Simulation summary

compound  symmetry  case  measured  theory  V/N [Å3/atom]
magnesium gallium vanadium oxide (MgGa2V3O8)  C2/m, monoclinic  -  -  r2SCAN  10.3
trigonal Ge2Sb2Te5  -  -  -  r2SCAN+rVV10  30.2
MnCN2  R-3m, rhombohedral  -  -  r2SCAN  11.4
La0.767Pb0.233Se  Fm-3m, cubic  random substitutional alloy  -  r2SCAN+rVV10  28.5
barium bismuth indium sulfide (Ba2BiInS5)  Cmc2_1, orthorhombic  -  volume 27.36 Å³/atom (293 K, diffraction)  r2SCAN+rVV10  27.2
In2VO5  Pna21  -  In2VO5 (Pnma): volume 11.62 Å³/atom (diffraction)  r2SCAN+U  11.7
tetragonal CuCr2O4  I4_1/amd, tetragonal  -  volume 10.13 Å³/atom (295 K, diffraction)  r2SCAN+U  10.2
IrSbTe0.75S0.25  P2_13, cubic  random substitutional alloy  -  r2SCAN  21.5
Ni0.267B0.733As  F-43m, cubic  random substitutional alloy  -  r2SCAN  14.6
copper nickel oxide (Cu2NiO3)  Pmmn, orthorhombic  -  -  r2SCAN+U  9.8
Mn0.5Fe0.5Si  P2_13, cubic  random substitutional alloy  -  r2SCAN  11.4
Mo0.75Nb0.25Se2  P63/mmc  random alloy  -  r2SCAN+rVV10  20.9
monoclinic WO3  P2_1/c, monoclinic  -  volume 13.24 Å³/atom (diffraction)  r2SCAN  13.4
KTlPbO2  C2/m  -  -  r2SCAN+rVV10  22.9
InP0.111As0.889  F-43m  random alloy  -  r2SCAN+rVV10  27.8
Sr2Sb2O2Se3  C2/m, monoclinic  -  Sr2Sb2O2Se3 (P21/c): volume 24.05 Å³/atom (295 K, diffraction)  r2SCAN  24.0
Zn0.75Mg0.25SiN2  Pna2_1, orthorhombic  random substitutional alloy  -  r2SCAN  10.3
Bi12VO20  I23  -  -  r2SCAN+U  16.3
cadmium tin chloride (Cd3SnCl8)  R-3m, rhombohedral  -  -  r2SCAN+rVV10  25.9
LaNI  C2/m, monoclinic  -  -  r2SCAN+rVV10  26.6
Ru0.062Sr0.938O  Fm-3m, cubic  random substitutional alloy  -  r2SCAN  16.5
Sc0.5Ca0.5S  Fm-3m  random alloy  -  r2SCAN  20.1
Co1.5Ni0.5GeO4  Fd-3m, cubic  random substitutional alloy  -  r2SCAN+U  10.2
Ti2IBrCl2  Pmn21  -  -  r2SCAN+U+rVV10  28.1
tin fluoride (SnF4)  I4/mmm, tetragonal  -  volume 13.01 Å³/atom (diffraction)  r2SCAN+rVV10  12.7
GaBi  P4/nmm  -  -  r2SCAN+rVV10  26.1
CuPt-ordered In2SbAs  R3m  -  -  r2SCAN+rVV10  31.4
Mn3Ag0.25Cu0.75N  Pm-3m  random alloy  -  r2SCAN  12.4
Al0.5V0.5B2  P6/mmm, hexagonal  random substitutional alloy  -  r2SCAN  8.0
Ba3V2O7  I4/mmm  -  -  r2SCAN+U  14.0
W2SeS3  Pm, monoclinic  -  -  r2SCAN+rVV10  18.8
orthorhombic-I HfO2  -  -  volume 11.04 Å³/atom (diffraction)  r2SCAN  11.1